{"formula": "C6H4BrNO3", "sg": "P21/c, #14", "case": "at 2 GPa", "experiment": "C6H4BrNO3 (P21/c) at ambient pressure: volume 12.58 Å³/atom (293 K, diffraction)", "xc": "MACE-MPA-0+D3(BJ) (machine-learned potential)", "atomic volume [Å³ per atom]": 11.3}
{"formula": "Ru5Cu2Ni", "sg": "R-3m, #166", "xc": "DFT (PBEsol)", "atomic volume [Å³ per atom]": 12.7}